Calculated properties

Pt5RhZr2 (Pbam)
functional: r²SCAN
volume: 16.0 Å³/atom

Nb3Zr4 (P21/m)
functional: r²SCAN
volume: 20.9 Å³/atom

LiBaClF2 (Cmcm)
functional: r²SCAN
volume: 18.0 Å³/atom

Al2Ga8Zn (P4/mmm)
functional: r²SCAN
volume: 17.7 Å³/atom

Mg3Pd7Si4 (C2/m)
functional: r²SCAN
volume: 15.7 Å³/atom

Ba2CRu2Si2 (C2/m)
functional: r²SCAN
volume: 22.4 Å³/atom

MoPt8V2 (C2/m)
functional: r²SCAN
volume: 14.9 Å³/atom

UPt2Si2 (P4/nmm)
functional: r²SCAN
volume: 17.5 Å³/atom
lab value: volume 17.07 Å³/atom (diffraction)

Co2NbSn2V (Pm)
functional: r²SCAN
volume: 16.7 Å³/atom

GaY2Zn2 (Cmmm)
functional: r²SCAN
volume: 21.0 Å³/atom

Tl2ZnSnSe4 (I-42m)
functional: r2SCAN+rVV10
volume: 26.8 Å³/atom

Sr2RhZn3 (Pmm2)
functional: r²SCAN
volume: 24.1 Å³/atom